## Pt1 Si1 Ti1 (Pnma), (0 1 0)-oriented surface, film 7.6 angstroms in thickness
DFT-r2SCAN results
WF: 4.7 eV

## Co1 Fe1, film with its surfaces parallel to the (110) planes, around 12 Å in thickness
DFT (LDA) results
WF: 5.2 eV

## niobium disilicide, film with its surfaces parallel to the (0001) planes, around 9 Å in thickness
DFT-PBE results
WF: 4.1 eV

## nickel diantimonide (Pnnm), (1 0 0)-oriented surface, film 5.2 angstroms in thickness
DFT-PBE results
WF: 4.5 eV

## Co4 Ru1 (C2/m), (0 0 1)-oriented surface, film 5.3 angstroms in thickness
DFT-PBEsol results
WF: 4.4 eV

## Ge2 Mn1 Ni2 (Cmcm), (0 0 1)-oriented surface, film 9.6 angstroms in thickness
DFT-r2SCAN results
remark: doubtful
WF: 4.7 eV

## rock-salt HfC (Fm-3m), (001) surface, 9.3 Å film
DFT-r2SCAN results
WF: 4.0 eV
lab value: HfC (Fm-3m): work function 3.3 eV (approximate value)

## C2 N3 Zr5 (C2/m), (1 0 0)-oriented surface, film 10.9 angstroms in thickness
DFT-r2SCAN results
WF: 2.4 eV

## rutile vanadium(IV) oxide, (1 0 0)-oriented surface, film 6.8 angstroms in thickness
RPBE results
WF: 5.5 eV
lab value: VO2 (P21/c): work function 4.81 eV

## Pd2 S3 Te1 (P2_1), (0 0 1)-oriented surface, film 18.6 angstroms in thickness
DFT-PBE results
remark: doubtful: the cells may differ in a second way, such as a distortion that only some of them made, so their differences needn't come from the stated change
WF: 4.7 eV

## MgPtO2 (R-3m), (11-20) surface, 8.9 Å film
WC results
WF: 4.3 eV

## 2H-tantalum disulphide, nanosheet, 2-layer
DFT-PBEsol results
WF: 6.0 eV
lab value: TaS2 (P63/mmc): work function 5.6 eV

## C1 N2 Ta3 (Amm2), (0 1 0)-oriented surface, film 13.8 angstroms in thickness
DFT-PBE results
WF: 4.4 eV

## Au2Cu (P-3m1), (0001) surface, 19.8 Å film
PW91 results
WF: 4.7 eV

## Ga4 Na1 (I4/mmm), (1 0 0)-oriented surface, film 6.3 angstroms in thickness
DFT-PBEsol results
WF: 3.9 eV

## SrCo2As2 (I4/mmm), (101) surface, 11.1 Å film
DFT-PBEsol results
WF: 4.3 eV